{"formula": "DyFeC2", "sg": "Amm2", "xc": "DFT-r2SCAN", "remark": "4f moments left out", "relative change in magnetic moment per unit volumetric strain, (dM/M)/(dV/V)": 1.70, "bulk modulus [GPa]": 145}
{"formula": "CrRuAs2", "sg": "Pmn21", "xc": "DFT-r2SCAN", "relative change in magnetic moment per unit volumetric strain, (dM/M)/(dV/V)": 0.97, "bulk modulus [GPa]": 138}
{"formula": "CeZn3", "sg": "Pnma", "xc": "DFT-r2SCAN", "relative change in magnetic moment per unit volumetric strain, (dM/M)/(dV/V)": 0.83, "bulk modulus [GPa]": 62.2}
{"formula": "hexagonal Ti6MnP2", "sg": "#189", "xc": "DFT-r2SCAN", "relative change in magnetic moment per unit volumetric strain, (dM/M)/(dV/V)": 2.71, "bulk modulus [GPa]": 139}
{"formula": "Y3ZnAl", "sg": "Cmcm", "xc": "DFT-r2SCAN", "relative change in magnetic moment per unit volumetric strain, (dM/M)/(dV/V)": -0.33, "bulk modulus [GPa]": 57.9}
{"formula": "Co4NiPt4", "sg": "I4/mmm", "xc": "DFT-r2SCAN", "relative change in magnetic moment per unit volumetric strain, (dM/M)/(dV/V)": 0.53, "bulk modulus [GPa]": 232}
{"formula": "tetragonal Zr2TiPd", "sg": "#123", "xc": "DFT-r2SCAN", "relative change in magnetic moment per unit volumetric strain, (dM/M)/(dV/V)": 2.34, "bulk modulus [GPa]": 117}
{"formula": "hexagonal FeIr5", "sg": "#189", "xc": "DFT-r2SCAN", "relative change in magnetic moment per unit volumetric strain, (dM/M)/(dV/V)": 0.75, "bulk modulus [GPa]": 325}
{"formula": "monoclinic Ti7Ga3", "sg": "#12", "xc": "DFT-r2SCAN", "relative change in magnetic moment per unit volumetric strain, (dM/M)/(dV/V)": 2.99, "bulk modulus [GPa]": 109}
{"formula": "tetragonal LaNiO3", "sg": "#127", "xc": "r2SCAN+U", "relative change in magnetic moment per unit volumetric strain, (dM/M)/(dV/V)": 1.36, "bulk modulus [GPa]": 178, "expt.": "LaNiO3 (R-3c): bulk modulus = 188 GPa (powder, room-temperature measurement)"}
{"formula": "monoclinic Fe3PdSb8", "sg": "#10", "xc": "DFT-r2SCAN", "relative change in magnetic moment per unit volumetric strain, (dM/M)/(dV/V)": 3.16, "bulk modulus [GPa]": 77.7}
{"formula": "trigonal Pd7Pt4Ag", "sg": "#164", "xc": "DFT-r2SCAN", "relative change in magnetic moment per unit volumetric strain, (dM/M)/(dV/V)": 6.94, "bulk modulus [GPa]": 198}
{"formula": "cubic Cs9Tl4O3", "sg": "#197", "xc": "DFT-r2SCAN", "relative change in magnetic moment per unit volumetric strain, (dM/M)/(dV/V)": -0.03, "bulk modulus [GPa]": 11.3}
{"formula": "tetragonal MoPt", "sg": "#123", "xc": "DFT-r2SCAN", "relative change in magnetic moment per unit volumetric strain, (dM/M)/(dV/V)": 5.06, "bulk modulus [GPa]": 283}
{"formula": "monoclinic La2ZnSi", "sg": "#11", "xc": "DFT-r2SCAN", "relative change in magnetic moment per unit volumetric strain, (dM/M)/(dV/V)": 1.08, "bulk modulus [GPa]": 53.9}
{"formula": "tetragonal FeCoNi", "sg": "#107", "xc": "DFT-r2SCAN", "relative change in magnetic moment per unit volumetric strain, (dM/M)/(dV/V)": 0.51, "bulk modulus [GPa]": 201, "expt.": "FeCoNi (alloy, Fm-3m): bulk modulus = 177 GPa (from single-crystal sound velocities)"}